Computed values

Compound & Space group & System & Functional & Result & lab value \\
\hline
scheelite lutetium orthovanadate & - & +1.6% [100] uniaxial strain & hybrid DFT (HSE06) & calculated smallest direct gap 4.074 eV & unstrained LuVO4 (I41/amd): band gap = 3.87 eV (luminescence excitation spectra) \\
tetragonal manganese gold nitride Mn3AuN & P-4m2, tetragonal & +3% isotropic strain within the (110) plane & DFT (r2SCAN) & cell volume per atom 14 Å^3/atom & - \\
cubic intermetallic SrPt4Sn & F-43m, cubic & cell parameters taken from SrAu4Sn & hybrid DFT (HSE06) & DOS within ~0.2 eV of E_F 0.472 states/eV per atom & - \\
cubic barium rhenium nickel oxide Ba2ReNiO6 & Fm-3m, cubic & cell parameters taken from Ba2UNiO6 & DFT (r2SCAN) & DOS within ~0.2 eV of E_F 0.607 states/eV per atom; spin polarization P close to the Fermi level 63.89 %; maximum spin magnetic moment on a single atom 1.700 μB & unstrained Ba2ReNiO6 (six-layer hexagonal, P3m1): ordered moment = 1.6 μB (for Ni, along c, neutron powder diffraction) \\
monoclinic C8H6S2 & P2_1/c, monoclinic & +0.75% [001] uniaxial strain & r²SCAN+D3(BJ) & cell volume per atom 11 Å^3/atom & unstrained C8H6S2 (P21/c): volume = 11.85 Å³/atom (173 K, diffraction) \\
monoclinic ordered NbReS3.5Te0.5 & Pm, monoclinic & - & DFT (LDA) & calculated smallest direct gap 1.128 eV & - \\
rhombohedral AgF2H & R-3m, rhombohedral & at p = 8 GPa & GW (G0W0@PBE) & calculated smallest direct gap 3.800 eV & - \\
monoclinic intermetallic V7Mo2 & C2/m, monoclinic & at p = 6 GPa & DFT (r2SCAN) & DOS within ~0.2 eV of E_F 1.267 states/eV per atom & - \\